DFT results

| Compound | Symmetry | System | Method | Remark | Result | experiment |
|---|---|---|---|---|---|---|
| TiPbO₃ | P2₁/m | biaxially strained by +3% in the (100) plane, cell otherwise fixed | r2SCAN-L | - | energy relative to the unstrained structure 9.163 meV atom⁻¹; average in-plane normal stress (+ tensile, − compressive) 3.548 GPa | - |
| HgLiAgSiSe₄ | I-4 | - | HSE06 | - | softest optical mode frequency at q = 0 (negative if unstable) 31.54 cm⁻¹ | - |
| MoP₂ | C2/m | -1.5% isotropic strain within the (001) plane | WC | - | calculated energy band gap 0.0 eV | unstrained MoP2 (orthorhombic Cmc21): band gap = 0 eV (metallic, no gap) |
| Al₄ScCuO₈ | R3m | - | r²SCAN | without LO-TO splitting | maximum zone-center phonon frequency (no LO-TO splitting) 763 cm⁻¹ | - |
| CuGaO₂ | C2/m | - | r²SCAN | - | calculated energy band gap 1.3 eV | CuGaO2 (phase not stated): optical gap = 3.6 eV (direct absorption edge, at F and L points) |
| Mg₂BaAs₂O₈ | R-3 | at p = 1.5 GPa | r2SCAN+D4 | - | average volume per atom 12 Å³ per atom | - |
| AlGa₃PAs₃ | Amm2 | -0.75% isotropic strain within the (001) plane | r²SCAN | - | softest optical mode frequency at q = 0 (negative if unstable) 64.14 cm⁻¹ | - |
| CaZnTa2N2O4 | I-42m | - | r²SCAN | doubtful: the cell and its end members may not have kept one structure | mixing enthalpy with respect to I4/mcm CaTaNO₂ and I4/mcm ZnTaNO₂ -3.399 meV atom⁻¹ | - |
| Zn₂PtHf | F-43m | - | MACE-MPA-0 (machine-learned potential) | without LO-TO splitting | maximum zone-center phonon frequency (no LO-TO splitting) 167 cm⁻¹ | - |
| Ni₂PtMo | Pmm2 | - | HSE06 | - | calculated energy band gap 0.0 eV | - |
| YLuCu2Te4 | P2/m | - | PET-OMat-S (machine-learned potential) | - | bulk modulus 40 GPa | - |
| Rb₂TeI₆ | Fm-3m | - | PET-MAD-S 1.6 (machine-learned potential) | - | average volume per atom 45 Å³ per atom | - |
| InAl₂Co₄Mn | Pmmm | - | SevenNet-l3i5 (machine-learned potential) | - | average volume per atom 13 Å³ per atom | - |
| Al₂ZnO₄ spinel | Fd-3m | -2.25% [111] uniaxial strain, lateral dimensions fixed | PBEsol | - | static dielectric constant ε0 9 | unstrained Al2ZnO4 (Fd-3m): static permittivity = 8.5 (ceramic, at 12.3 GHz) |
| W₂N | P6₃/mmc | +1.6% isotropic strain within the (0001) plane | HSE06 | without LO-TO splitting | maximum zone-center phonon frequency (no LO-TO splitting) 584 cm⁻¹ | - |
| Al₂InP₃ | Immm | in the unit cell of GaAl₂P₃ | HSE06 | without LO-TO splitting | maximum zone-center phonon frequency (no LO-TO splitting) 378 cm⁻¹ | - |
| AgAuZrMg | F-43m | - | r2SCAN+SOC | - | ΔHf -0.4 eV atom⁻¹ | - |
| Pb₃SeTe₂ | Immm | - | HSE06 | - | calculated energy band gap 1.0 eV | - |
| Li₂CsP | R-3m | - | PBEsol | - | electron effective mass 0.25 m_0 | - |
| ZnPtSr₂N | P4/mmm | in the unit cell of Sr₂NiZnN | LDA | doubtful | density of electronic states g(E) within roughly 0.2 eV on either side of the Fermi level 0.585 states/eV per atom | - |
| Pb₂BeS₃ | Immm | - | PET-OMat-S (machine-learned potential) | - | ΔHf -0.4 eV atom⁻¹ | - |
| Ga₄ScN₅ | I-4m2 | - | r²SCAN | - | mass per unit volume 5.469 g cm⁻³; mean nearest-neighbor separation 1.970 Å; unit-cell edge length a 3.232 Å; c lattice constant 22.89 Å; Ga-site bond length averaged over the 4 nearest neighbours 1.960 Å | - |
| In₂TeS₄ | C2/m | -0.75% isotropic strain within the (001) plane | HSE06+D3 | - | softest optical mode frequency at q = 0 (negative if unstable) -101.5 cm⁻¹ | - |
| AlLuSi₂ | P-3m1 | - | r²SCAN | - | calculated energy band gap 0.0 eV | - |